Compound, Symmetry, Case, Functional, Remark, Result, measured
CH₃CH₂CH₂CH₃* → CH₃CH₂CH₂CH₂* + H* on Ru(101̄1), -, -, harmonic transition-state theory on RPBE//rev-vdW-DF2, -, base-10 logarithm of the per-site reverse rate constant in s⁻¹ at 300 °C and unit coverages 5.8; log10 of the reactive sticking probability at 300 °C -11.7, -
amorphous In-Ga-O with In:Ga = 1:1, -, "Ga atom (neighbours O at 1.82, 1.85, 1.90 and 2.31 Å; H at 1.69 Å; nearest metal Ga at 2.95 Å; 1.69 Å from the defect) at an O vacancy holding one H (charge +1; as H on metal; the missing O was bonded to 3 In and 1 Ga; nearest metals Ga at 1.8 Å, In at 2.3 Å, In at 2.4 Å, Ga at 3.2 Å and In at 3.3 Å)", r2SCAN, "not checked against measurements; a learned potential made the glass; without the cell's charged background, about 0.2 eV higher per unit of positive charge; with the core hole its sign may differ", "Ga 1s binding energy shift without final-state effects, relative to the Ga average in the defect-free film 0.31 eV; initial-state contribution to the Ga 1s binding energy shift, referenced to the same atom with no defect present 0.03 eV", -
NiPdSi, P-62m, r2SCAN structure, r2SCAN + Boltzmann transport with a constant relaxation time, this method missed its lab check on Hall coefficients for a constant mean free path; the mean Hall coefficient's sign depends on the scattering that is assumed, "ordinary Hall effect (OHE) coefficient in a weak a-axis magnetic field at 295 K (negative for electrons) 3.21 ×10⁻¹⁰ m³/C; low-field ordinary Hall coeff. (295 K, B ∥ c, n-type negative) -9.89 ×10⁻¹⁰ m³/C; orientationally averaged weak-field ordinary Hall coefficient at 295 K -1.16 ×10⁻¹⁰ m³/C", -
the reaction CHCHCHCHCH* + O* → CHCHCHCCH* + OH* on Cu(111), -, -, rev-vdW-DF2, this method missed its lab check, ΔE‡ from the separately adsorbed reactants 1.24 eV, -
anatase polymorph of TiO₂ with 1 Al and 1 Ta incorporated substitutionally at Ti sites for every 16 formula units, -, "lowest-energy configuration found, zero stress, space group Pmm2, ideal anatase axes a ≤ b", LDA, not checked against measurements, lattice parameter a 3.742 angstrom; lattice parameter b 3.743 angstrom; c lattice parameter 9.481 angstrom; Vf.u. 33.20 Å3, -
amorphous InGaZnO_x (In/Ga/Zn molar ratio 10/1/1), -, "In atom (bonded to 6 O; 3.86 Å from the defect) at an O vacancy (charge 0; the missing O was bonded to 3 In; nearest metals In at 1.5 Å, In at 1.9 Å, In at 2.6 Å, In at 3.0 Å and In at 3.5 Å)", LAK on r2SCAN geometries, "such values missed their lab check, which had only other elements; a learned potential made the glass", ¹¹⁵In quadrupolar coupling constant C_Q -147 MHz, -
pristine Mo(110), -, "ordered monolayer of the thiol C11H24S (R-SH → RS* + ½ H2, R = undecyl), packing density 4.77 molecules/nm², 1 per supercell", optB88-vdW on rev-vdW-DF2 geometries, not checked against measurements; noisy by about 0.05 eV, Φ_bare 4.85 eV, -
amorphous Si3N4 with 4.3 NH2 and 4.3 NH per nm², -, "inhibitor layer of imidazole (bound by imidazole → C3H3N2* + H*, opening a bond of the surface), 1.16 nm² cell", r2SCAN+rVV10, this method missed its lab check on layers' densities and losses; one more molecule would fit; one patch of a glass that a learned potential made; sensitive to the site; the slab has a lower form; this layer may not form, saturation coverage θ_sat (filled until no sites remain or further molecules gain over 0.7 eV less than the first) 1.7 molecules per nm², -
gas-phase reaction TiCl3(OSiMe3) → TiCl3 + OSiMe3, -, -, PBE0-D3(BJ), not checked against measurements, "enthalpy of bond dissociation at 298 K 452.4 kJ mol⁻¹; entropy of reaction, ΔS_rxn (T = 298 K, P = 1 bar) 165 J/(mol K)", -
amorphous InGaZnO_x (In/Ga/Zn molar ratio 2/1/2), -, "Zn atom (bonded to 4 O; 2.72 Å from the defect) at interstitial H (charge -1; as a hydroxyl; nearest metals Zn at 2.4 Å, In at 2.5 Å, Zn at 2.7 Å, Zn at 2.7 Å and In at 2.9 Å)", r2SCAN, "not checked against measurements; a learned potential made the glass; metals trap two of the electrons, and in HSE06 such forms are almost never as stable as charge +1; includes a lasting rearrangement of the glass; without the cell's charged background, about 0.2 eV higher per unit of positive charge; with the core hole its sign may differ", "Zn 1s binding energy shift without final-state effects, relative to the Zn average in the defect-free film -0.02 eV; initial-state contribution to the Zn 1s binding energy shift, referenced to the same atom with no defect present 0.18 eV", -
aqueous reaction H3PO4 + Si(OH)3(OSiF2(OSi(OH)3)) → SiF2(OSi(OH)3)(OP(O)(OH)2) + Si(OH)4, -, "non-ionized species at 1 mol·L⁻¹ in pure water, solvent not modeled explicitly", DLPNO-CCSD(T)/CBS//B3LYP-D4 plus ωB97M-V/SMD solvation, checked against only a few measurements, G(products) − G(reactants) at 25 °C 14.3 kJ mol⁻¹, -
an isolated pair of neutral Ba and Ir atoms, -, "lowest electronic state found, relative to the separate atoms", scalar-relativistic ωB97M-V, "not checked against measurements; lacks spin-orbit coupling, which matters here", pair potential V(r) at r = 1.2 Å 128.3 eV; pair potential V(r) at r = 1.3 Å 79.37 eV; pair potential V(r) at r = 1.4 Å 48.42 eV; pair potential V(r) at r = 1.5 Å 28.66 eV; pair potential V(r) at r = 1.6 Å 16.03 eV; pair potential V(r) at r = 1.8 Å 3.052 eV, -
Na + Cd system (two neutral atoms in free space), -, "zero of energy at infinitely separated atoms, lowest electronic state obtained", scalar-relativistic r2SCAN, not checked against measurements, pair potential V(r) at r = 0.2 Å 9632.7 eV; pair potential V(r) at r = 0.25 Å 5918.8 eV; pair potential V(r) at r = 0.3 Å 3890.2 eV; pair potential V(r) at r = 0.35 Å 2708.6 eV; pair potential V(r) at r = 0.4 Å 1946.8 eV; pair potential V(r) at r = 0.45 Å 1409.5 eV, -
beta-gallium oxide, C2/m, "Cu(Ga) center, charge 0, spin 1, on the Ga site with 6 O at a mean 2.00 Å, about Cs symmetry, nucleus: Ga with 6 O at 1.94 to 2.08 Å, 3.07 Å from the atom with the most spin, mean of 2 alike", r2SCAN on HSE06 geometries, the isotropic part lacks core polarization; in a test radical the isotropic part was over 25% off the all-electron value, ⁶⁹Ga isotropic hyperfine coupling -15.2 MHz; axial hyperfine coupling constant b of ⁶⁹Ga (with A∥ = a + 2b) 0.25 MHz, -
amorphous Ga-Zn-O with Ga:Zn = 5:1, -, "O atom (bonded to 2 Ga and 1 Zn; 2.36 Å from the defect) at an O vacancy (charge +2; the missing O was bonded to 3 Ga and 1 Zn; nearest metals Ga at 1.9 Å, Zn at 2.4 Å, Ga at 2.4 Å, Ga at 2.5 Å and Ga at 3.2 Å)", r2SCAN, such values missed their lab check; a learned potential made the glass, NQCC C_Q for ¹⁷O 5.07 MHz; asymmetry parameter η of the electric field gradient tensor 0.26, -
clean CoSi₂(111) surface with Si–Co–Si trilayer termination, -, "surface Si atom (bonded to 3 Co and 3 Si, and to In of the adsorbate; level with the adsorbate-free surface's top heavy atom) beside intact adsorbed InCl3, coverage 0.91 × 10¹⁴ cm⁻²", RPBE ΔSCF on r2SCAN+rVV10 geometries, "its lab check passed, but had no case like this; at best metastable, as a reacted form is lower", "Si 2p3/2 BE (vs. EF, one-point calibration to experiment) 98.89 eV; XPS chemical shift of Si 2p3/2 from the substrate component -0.61 eV", -
gas-phase dissociation Fe(CO)4(CNMe)⁺ → Fe(CO)4 + CNMe⁺, -, CNMe: methyl isocyanide, ωB97M-V//ωB97X-D3(BJ), not checked against measurements; the double hybrid and the other functionals disagree; far from the other functionals; a ground state's spin is unsure, ΔE_diss(0 K) 6.51 eV, -
sinoite (disilicon dinitride oxide), -, "V(O)-Hᵢ, lowest-energy configuration for each charge state", DD-r2SCAN, the supercell may bias an open shell's anisotropy; not checked against measurements, "lowest principal value of the defect elastic dipole, q = -2, Fermi energy at the valence-band maximum (expansion positive) -6.0 eV; elastic dipole tensor, middle principal component, q = -2, EF at VBM, positive if the defect expands the lattice 3.1 eV; largest eigenvalue of the defect force-dipole tensor at charge -2, with the Fermi level at the valence band edge (positive when the defect expands the lattice) 6.5 eV", -
"hydroxylated monoclinic HfO2(-111), with 2.3 terminal OH and 2.3 bridging OH per nm²", -, "band of the bend of OH bonded to two Hf (the higher in wavenumber of 2 such; 2 modes per cell) at the reacting site before the step O-H* + MoO2Cl2 → O-MoO2Cl* + HCl, 1.3 nm² cell", PBEsol, not checked against measurements, absolute IR intensity A per cell (E-field perpendicular to the surface) 0.7 km/mol, -
germanium, Fd3̄m, [110] tensile deformation with full transverse and shear relaxation, r2SCAN, -, volume change at 30% tensile strain 5.5 %, -
LuPd₃, Pm3̄m, -, RPBE, -, lattice parameter a 4.131 angstrom, a = 4.036 Å (diffraction)
"Si(100)-(2×1), with one Cl on each dimer atom", -, "etch step (*Si)2(*SiCl)SiCl + Br2(g) → (*Si)2SiBrCl + *SiBrCl (Br2 breaking the Si-Si dimer bond), 1.18 nm² cell", RPBE//r2SCAN+rVV10, r2SCAN+rVV10 missed its lab check on barriers; a lower path may exist, reaction barrier measured from the adsorbed initial state 1.23 eV; relative TS energy (separated reactants = 0) 1.35 eV; largest energy rise from any state to a later one on the reaction profile (overall barrier) 1.55 eV, -
an O vacancy near the interface of SiO2 on the polar faces of GaN, -, "0.7 Å into the amorphous SiO2 from interface 1, the Ga face, (0001), of GaN against SiO2, total charge 0, reaction: the O vacancy + H2 → 2 H on its cations", r2SCAN+rVV10, one path at one site in one model; not checked against measurements, "energy change from the isolated neutral site and gaseous H₂ to the initial state -0.14 eV; apparent activation energy relative to the separated neutral site and gas-phase H₂ 0.21 eV; final-state energy, EFS, with the bare neutral site and H₂ in the gas phase as the energy zero -1.46 eV", -
hydroxylated m-ZrO₂(1̄11) at a bridging OH coverage of 4.5 nm⁻², -, "surface O atom (bonded to 3 Zr, and to Zr of the adsorbate; 1.0 Å below the adsorbate-free surface's top heavy atom) beside the adsorbed product of the step O-Zr(NMe2)3* + H2O → O-Zr(NMe2)2(OH)* + HNMe2 (earlier: Zr(NMe2)4 binds at O-H and loses NMe2 as HNMe2), coverage 0.75 × 10¹⁴ cm⁻²", r2SCAN ΔSCF on r2SCAN+rVV10 geometries, "its lab check passed, but had no case like this; the product may have lower forms", "EB(O 1s) (adsorbate-free surface E_vac = 0, calibrated to one experimental line) 534.58 eV; XPS chemical shift of O 1s from the substrate component -0.08 eV; O 1s CLS in the initial-state approximation, relative to the substrate peak -0.07 eV; O 1s final-state shift vs. the substrate line -0.01 eV", -
HF-promoted aqueous hydrolysis of the Si-Si bond of Si(SiH₃)(OH)₂-SiH₃ (Si cluster model), -, "3 extra explicit H2O, [etchant] = 1 M, associative alternative to the lowest pathway found", DLPNO-CCSD(T)/CBS//B3LYP-D4 plus ωB97M-V/SMD solvation, this method missed its lab check, ΔG‡ at 25 °C (maximum rise in G from the reactants or any prior minimum) 111.5 kJ mol⁻¹, -
α-AlF3(01-12) at its fivefold site, -, "ligand transfer F* + AlCl(CH3)2 → CH3* + AlFCl(CH3), which hands CH3 to a top Al atom (originally bonded to 5 F), 1.92 nm² cell", r2SCAN+rVV10, the saddle may be that of another motion, "r(C-Al) at the TS, bond formed 2.02 angstrom; r(Al-F) at the TS, bond formed 1.77 angstrom; aluminum-carbon distance in the transition-state geometry, for the bond that breaks 2.39 angstrom; lower bound on the magnitude of the transition-state imaginary frequency 89 cm⁻¹", -
pristine α-Al₂O₃(0001), -, "O atom (bonded to C, and to Al of the surface) of intact adsorbed acetone, coverage 0.73 × 10¹⁴ cm⁻²", r2SCAN ΔSCF on r2SCAN+rVV10 geometries, "not checked against measurements; less sure, as electrons probably drifted into a level that the hole pulls down", core-level O 1s binding-energy shift (relative to O bonded to C in gaseous acetone) 1.19 eV; final-state (screening) part of the O 1s shift (relative to O bonded to C in gaseous acetone) -1.28 eV, -
cubic diamond (C), -, "substitutional manganese dopant, -1 charge state, 1 × 10²⁰ defects per cm³, excluding phonon scattering by free carriers", PBEsol (partly with r2SCAN force constants) + T-matrix and Boltzmann transport, "the same calculation in r2SCAN missed its lab check on dopants that give free carriers; from a small supercell, whose images affect the defect strongly", average defect scattering rate of 4 THz phonons from the force-constant difference alone 0.22 ns⁻¹; average defect scattering rate of 6 THz phonons from the force-constant difference alone 1.1 ns⁻¹; average defect scattering rate of 8 THz phonons from the force-constant difference alone 3.8 ns⁻¹; average defect scattering rate of 12 THz phonons from the force-constant difference alone 36 ns⁻¹; average defect scattering rate of 16 THz phonons from the force-constant difference alone 190 ns⁻¹; average defect scattering rate of 24 THz phonons from the force-constant difference alone 88 ns⁻¹, -
gallium arsenide, F4̄3m, "Zn_i at the As-terminated core of the 90° Shockley partial, Burgers vector 1/6⟨112⟩, line along ⟨110⟩, glide plane (111), core structure: glide set, with the double-period reconstruction, one defect per 16.0 Å of line", r2SCAN, not checked against measurements, "charge transition level ε(+2/0) in the bulk, relative to the VBM 0.55 eV", -
alpha-gallium nitride, -, "Zn(Ga)-V(N), charge state +2", r2SCAN, -, "N Bader charge (mean of 2 atoms, 3.9 Å from defect centre) -1.60 e; N Bader charge (mean of 2 atoms, 4.2 Å from defect centre) -1.59 e", -
filled skutterudite BaOs₄Sb₁₂, -, r2SCAN-relaxed structure, r2SCAN, -, average carrier speed at the Fermi level 2.63 ×10⁵ m/s, -
the gas-phase dissociative ionization e⁻ + AsH2(OH) → AsH(OH) + H⁺ + 2 e⁻, -, -, B2GP-PLYP-D3(BJ)//ωB97X-D3(BJ), not checked against measurements, thermochemical reaction threshold ΔE(0 K) 16.41 eV, -